Computed values

Ga5H9 in I4mm, No. 107, at 0.5 GPa
functional: HSE06+D3
lattice parameter a: 8.599 angstrom
crystal density: 2.659 g cm⁻³
nearest-neighbor distance averaged over all atoms: 1.594 angstrom
shortest Ga–neighbor distance in the first coordination shell: 1.516 angstrom
longest Ga–X distance (X = first-shell neighbor): 1.529 angstrom

YCrPt6 in P4/mmm
functional: PBEsol
lattice parameter a: 3.960 angstrom
lattice constant c: 7.962 angstrom
crystal density: 17.44 g cm⁻³
nearest-neighbor distance averaged over all atoms: 2.740 angstrom

CrFeO6Sr4 in C2/m, No. 12, -0.8% uniaxial strain along [001]
functional: r²SCAN
lattice parameter a: 5.283 angstrom
lattice parameter b: 13.00 angstrom
lattice constant c: 5.223 angstrom
crystal density: 5.157 g cm⁻³
nearest-neighbor distance averaged over all atoms: 2.164 angstrom
shortest Sr–neighbor distance in the first coordination shell: 2.513 angstrom

Au5Cr in C2/m, No. 12, +1% uniaxial strain along [001]
functional: PBEsol
lattice parameter a: 4.981 angstrom
lattice parameter b: 8.506 angstrom
lattice constant c: 5.011 angstrom
crystal density: 17.25 g cm⁻³
nearest-neighbor distance averaged over all atoms: 2.814 angstrom
shortest Au–neighbor distance in the first coordination shell: 2.780 angstrom

monoclinic BaBiO3 in C2/m, No. 12, +1.5% biaxial strain in the (001) plane
functional: r²SCAN
lattice parameter a: 10.81 angstrom
lattice parameter b: 6.249 angstrom
lattice constant c: 6.192 angstrom
crystal density: 7.752 g cm⁻³
nearest-neighbor distance averaged over all atoms: 2.268 angstrom
shortest Ba–neighbor distance in the first coordination shell: 2.690 angstrom
experiment: BaBiO3 (perovskite, C2/m): a = 4.354 Å (pseudo-cubic cell parameter of monoclinic crystal, powder x-ray diffraction, on the paper's own axes); unstrained BaBiO3 (orthorhombic): density 7.88 g/cm³

Cu3V in P6_3/mmc, No. 194
functional: r²SCAN
lattice parameter a: 5.256 angstrom
lattice constant c: 4.174 angstrom
crystal density: 8.033 g cm⁻³
nearest-neighbor distance averaged over all atoms: 2.572 angstrom

FK2N2 in C2/m, No. 12
functional: r²SCAN
lattice parameter a: 6.936 angstrom
lattice constant c: 7.544 angstrom
crystal density: 2.275 g cm⁻³
nearest-neighbor distance averaged over all atoms: 2.069 angstrom
lattice parameter β (conventional cell): 112.6 deg

Ca3WO6 in P21/c, at 4.5 GPa
functional: HSE06
lattice parameter a: 5.483 angstrom
lattice parameter b: 5.770 angstrom
lattice constant c: 9.605 angstrom
crystal density: 5.304 g cm⁻³
nearest-neighbor distance averaged over all atoms: 2.023 angstrom
shortest O–neighbor distance in the first coordination shell: 1.905 angstrom
experiment: Ca3WO6 (P21/c): a = 5.546, b = 5.809 Å (powder X-ray diffraction, on the paper's own axes)